Co4Cu, (110) film, about 12 Å thick ({210} on the underlying cubic axes), with Ru for the outermost Co by HSE06 -> net magnetization 1.59 Bohr magnetons per atom
Gd-Au-Sn compound GdAuSn (P63mc, #186), (10-10) face, 4.0 Å thin film by r²SCAN+SOC -> net magnetization 2.55 Bohr magnetons per atom
TbIr2B2 (Fddd) by r2SCAN -> net magnetization 1.19 Bohr magnetons per atom
Pr-Cu-Cd compound PrCu9Cd2 (P4/mbm, #127) by r2SCAN -> net magnetization 0.20 Bohr magnetons per atom
inverse Heusler Mn2CoGe (F-43m, #216), (110) face, 6.0 Å thin film by PBEsol (remark: doubtful: the run may have ended in a false, metastable or unconverged electronic or spin state) -> net magnetization 1.17 Bohr magnetons per atom
EuZnSbF (P4/nmm), (100) surface, 8.5 Å film by HSE06 -> net magnetization 1.75 Bohr magnetons per atom
gadolinium titanium oxide (GdTiO3) (Pnma, #62), (100) face, 11.2 Å thin film by PBEsol (remark: doubtful) -> net magnetization 1.20 Bohr magnetons per atom
iron silicide (Fe8Si) (I4/mmm, #139), (101) face, 9.3 Å thin film by rMS-RPBEl -> net magnetization 2.23 Bohr magnetons per atom
MnSbTe (P3m1, #156), nanosheet, 2 monolayers by rVV10 -> net magnetization 0.92 Bohr magnetons per atom
Ti-Pt-Al compound Ti2PtAl3 (P63/mmc, #194) by r2SCAN -> net magnetization 0.42 Bohr magnetons per atom
CoV (Pm-3m) by r2SCAN -> net magnetization 0.98 Bohr magnetons per atom
Heusler TmPd2Sn, (110) face, 4.7 Å thin film by r2SCAN (remark: doubtful: the cell isn't fully relaxed) -> net magnetization 0.38 Bohr magnetons per atom
PuOBr (P4/nmm, #129) by HSEsol -> net magnetization 1.67 Bohr magnetons per atom
tungsten iron silicide (W2Fe3Si) (P63/mmc, #194), (10-10) face, 8.1 Å thin film by HSE06 -> net magnetization 1.34 Bohr magnetons per atom
UPTe (I4/mmm, #139) by r2SCAN -> net magnetization 0.63 Bohr magnetons per atom; vs expt.: saturation moment per atom = 0.4567 μB (5 K, spontaneous moment from easy-axis magnetisation)
UPAs (P4/nmm, #129) by r2SCAN -> net magnetization 0.51 Bohr magnetons per atom